GeIn₄S₄ (space group Pa3̄), C replacing Ge (CGe)
functional: r2SCAN, against HSE06's band edges
depth of the donor charge transition level from the CBM: 1.73 eV
energy separation between the deepest defect level and the nearest band edge: 0.29 eV

(131)-oriented B₃CoMn surface (space group Cmcm)
functional: r2SCAN
surface energy per unit area: 1.91 J m-2

MnCo (space group P4/mmm), (001) surface
functional: r2SCAN
surface energy per unit area: 2.59 J m-2

wurtzite aluminum antimonide
functional: HSE06+D3
volume per atom: 28.2 Å³ per atom
expt.: AlSb (F-43m): volume 28.86 Å³/atom (diffraction)